First-principles data

crystal	symmetry	system	theory	average volume per atom [Å³/atom]	expt.
Ti3GaC	Pm-3m	+1.5% biaxial strain in the (001) plane	r²SCAN+SOC	14.6	-
AlB2-type TaB2	P6/mmm	+3% biaxial strain in the (10-10) plane	TM	9.5	unstrained TaB2 (P6/mmm): volume 8.81 Å³/atom (diffraction)
Zr5In2C3	R-3m	-	DFT-r2SCAN	17.4	-
PtCuAl	Imma	at 2.5 GPa	DFT-r2SCAN	13.2	-
Rh2Cu4Al9	P-3m1	-	DFT-PBEsol	14.8	-
C8H24Al2N2	P21/c	-	r²SCAN+D4	8.9	volume 9.71 Å³/atom (293 K, diffraction)
GeSi5	C222	-1.5% biaxial strain in the (001) plane	DFT-r2SCAN	20.1	-
YUBi2	P4/mmm	-	DFT-r2SCAN	33.0	-